Simulation summary

According to MACE-MPA-0 (machine-learned potential), trigonal Sr3TiAl2O9 (P-3m1, trigonal) (remark: without LO-TO splitting) has a highest optical phonon frequency at Γ of 674 cm^-1.
According to DFT (PBEsol), Zr3N4 (R-3m) (+0.8% biaxial strain in the (0001) plane) (remark: without LO-TO splitting) has a highest optical phonon frequency at Γ of 672 cm^-1.
At the hybrid DFT (HSE06) level, CsCl-type PdCu (under 8 GPa) (remark: without LO-TO splitting) shows a highest optical phonon frequency at Γ of 229 cm^-1.
At the DFT (r2SCAN) level, monoclinic ordered Cs0.5K0.5GeF3 (Pm, monoclinic) (remark: without LO-TO splitting) shows a highest optical phonon frequency at Γ of 566 cm^-1.
At the DFT (r2SCAN) level, monoclinic Ca4YScS6 (C2/m, monoclinic) (remark: without LO-TO splitting) shows a highest optical phonon frequency at Γ of 298 cm^-1.
According to MACE-MPA-0 (machine-learned potential), orthorhombic PbCdSnTe3 (Imm2, orthorhombic) (remark: without LO-TO splitting) has a highest optical phonon frequency at Γ of 106 cm^-1.
At the DFT (PBEsol) level, beta-trigermanium tetranitride (remark: without LO-TO splitting) shows a highest optical phonon frequency at Γ of 890 cm^-1. As measured, Ge3N4 (Fd-3m) has a highest zone-centre phonon of 856 cm⁻¹ (powder, Raman spectroscopy).
At the DFT (r2SCAN) level, orthorhombic TaMo3Au2 (Amm2, orthorhombic) (remark: without LO-TO splitting) shows a highest optical phonon frequency at Γ of 230 cm^-1.